| formula | symmetry | case | experiment | functional | remark | result |
|---|---|---|---|---|---|---|
| ZnWN2 | P6_3/mmc, No. 194 | - | - | HSE06 | - | theoretical bandgap energy 1.0 eV |
| AlSiCN | Pmn2_1, No. 31 | - | - | r²SCAN | - | theoretical bandgap energy 3.5 eV |
| LiSnCl3 | R3c | - | - | HSE06 | - | enthalpy of formation -1.4 eV atom⁻¹ |
| Zn5TeSe4 | I-4, No. 82 | - | - | r²SCANh | - | magnetization M 0.0 μ_B/atom |
| Ti5Nb3 | P4/mmm, No. 123 | - | - | r²SCAN | - | density 6.06 g cm⁻³; energy relative to the most stable decomposition products 73 meV atom⁻¹; cohesive energy (E_coh) 5.27 eV atom⁻¹; DOS at EF 1.21 per eV per atom |
| SrY2O4 | Pnma, No. 62 | (100) surface | - | r²SCAN | - | E_surf 1.2 J/m^2 |
| BaMgTe2 | Pnma, No. 62 | bands: hse06, direction: fastest, kelvin: 300, field: 100, length: 50, deformation: 0.5 | - | ensemble Monte Carlo (on r²SCAN's valleys corrected by HSE06, with an input set by hand) | with an input chosen by hand | maximum of the electron velocity–field curve 0.67 10⁷ cm/s; field E at which electron vd reaches 90% of v_max 100 kV/cm; electron peak-velocity field 130 kV/cm; relative decrease in electron velocity between the peak-velocity field and twice that field 34 %; electron vd (100 kV/cm) 0.58 10⁷ cm/s; average energy per electron in an electric field of 100 kV/cm 0.125 eV |
| RbPt2Se3 | R-3m, No. 166 | - | - | HSE06 | - | theoretical smallest direct gap 1.72 eV; theoretical band gap in the presence of spin-orbit coupling 1.57 eV |
| ZnIn2SnP4 | I-42m, No. 121 | (102) surface | - | r²SCAN | - | valence band maximum below the vacuum level 5.4 eV |
| Mo3Re2C | P4_132, No. 213 | - | - | r²SCAN | - | modulus of elasticity in shear 47 GPa; E 136 GPa |
| KLi3PbO4 | P-1, No. 2 | - | - | r²SCAN | - | frequency of the highest optical mode at q = 0 neglecting LO–TO splitting 604 cm-1; differential Raman cross-section per unit volume of the most intense peak between 700 and 1400 cm⁻¹ 0.0 10⁻⁹ per cm and steradian; total Raman scattering efficiency in the 700–1400 cm⁻¹ range (excluding LO modes) 0.0 10⁻⁹ per cm and steradian |
| scheelite SrWO4 | I4_1/a, No. 88 | - | highest zone-centre phonon 921 cm⁻¹ (room-temperature Raman scattering) | HSE06 | without LO-TO splitting | maximum zone-center phonon frequency (no LO-TO splitting) 955 cm-1 |
| Mg8Ga | I4/mmm, No. 139 | - | - | r²SCAN | - | cell volume per atom 21 Å³/atom |
| TiW4 | R-3m, No. 166 | - | - | r²SCAN | - | bulk modulus 271 GPa |
| trirutile Cr2WO6 | - | temperature: 300, mass of: W, mass: 52.0 | - | Boltzmann equation in r²SCAN+U, with W's mass set to 52 | - | average frequency-normalised phonon broadening at 300 K from Boltzmann transport in r2SCAN+U with a modified mass for one element 0.86 %; coherence fraction κC/κL at 300 K (r2SCAN+U, BTE, one element's mass changed) 1.37 %; four-phonon scattering fraction for heat-carrying phonons at 300 K (BTE, r2SCAN+U, one element's mass changed) 2.6 %; mean free path Λ50 at which the normalised cumulative κ_lat reaches 0.5 (r²SCAN+U BTE, one element's mass modified, T = 300 K) 82.5 nm |
| Hg3CdTe4 | P-43m | - | - | r²SCAN+rVV10 | - | enthalpy of formation -0.2 eV atom⁻¹ |
| Ti4Cu2O | Fd-3m | - | - | r²SCAN, with independent particles | - | optical constant k of the film at 193 nm 2.05; n_film(193 nm) 1.11; film thickness required to reach an optical density of 3 at 193 nm 54 nm |
| Ca2Ta2O7 | Fd-3m, No. 227 | - | - | HSE06 | - | theoretical smallest direct gap 3.85 eV; density 6.48 g cm⁻³; energy relative to the most stable decomposition products 14 meV atom⁻¹ |
| Nb3B2 | P4/mbm, No. 127 | - | density 7.95 g/cm³ (tetragonal, theoretical density from lattice) | r²SCAN | - | density 7.86 g cm⁻³; energy relative to the most stable decomposition products -32 meV atom⁻¹; cohesive energy (E_coh) 7.05 eV atom⁻¹; DOS at EF 0.27 per eV per atom |
| BaCoTeO6 | P312, No. 149 | - | - | r²SCAN+U | - | enthalpy of formation -1.7 eV atom⁻¹ |
| IrSi2 | Fm-3m, No. 225 | - | - | r²SCAN | - | density 9.02 g cm⁻³; energy relative to the most stable decomposition products 58 meV atom⁻¹; cohesive energy (E_coh) 6.02 eV atom⁻¹; DOS at EF 0.31 per eV per atom |
| MoN2 | P-6m2 | - | - | Boltzmann equation in r²SCAN | - | off-diagonal fraction κOD/κL at 300 K (BTE, r2SCAN) 0.01 %; r2SCAN Boltzmann-transport lattice thermal conductivity anisotropy (highest/lowest direction) at 300 K 1.27; r2SCAN BTE phonon thermal conductivity κph in the direction of poorest heat conduction at 300 K 143.19 W/(m K); mean relative phonon linewidth at 300 K (BTE, r2SCAN) 0.20 %; r2SCAN direction-averaged lattice thermal conductivity κL at 300 K 155.8 W/(m K) |
| Pr4As3Se | Cmmm, No. 65 | - | - | r²SCAN | - | density 6.42 g cm⁻³; energy relative to the most stable decomposition products 1 meV atom⁻¹; DOS at EF 0.22 per eV per atom |
| TiW7 | R-3m | (10-17) surface | - | r²SCAN+rVV10 | - | E_surf 4.2 J/m^2 |
| CoMn2O4 | I41/amd | - | - | r²SCAN+U, at 300 K with vibrations | - | atomic volume at 300 K with phonon contributions (r2SCAN+U) 11.01 Å³/atom |
| LaTc2Si2 | Imma, No. 74 | - | - | r²SCAN | - | ρph(300 K) along the best-conducting direction (r2SCAN) 32.81 uOhm cm |
| Sb2OSe2 | C2/m, No. 12 | - | - | r²SCAN+rVV10 | - | cell volume per atom 24 Å³/atom |
| Rh2O3 | Pbcn | - | - | r²SCAN | - | high-frequency dielectric constant ε∞ (r2SCAN) 14.79 |
| Cu2In2TeS3 | C2, No. 5 | - | - | r²SCAN | - | magnetization M 0.0 μ_B/atom |
| K3ScSi2O7 | P6_3/mmc, No. 194 | - | - | PBE0 | - | magnetization M 0.0 μ_B/atom |
| Ca2Sb2S5 | P21/c | - | - | HSE06 | - | theoretical smallest direct gap 2.14 eV |
| Au6Zn8Sn | R-3, No. 148 | - | - | r²SCAN | - | cell volume per atom 18 Å³/atom |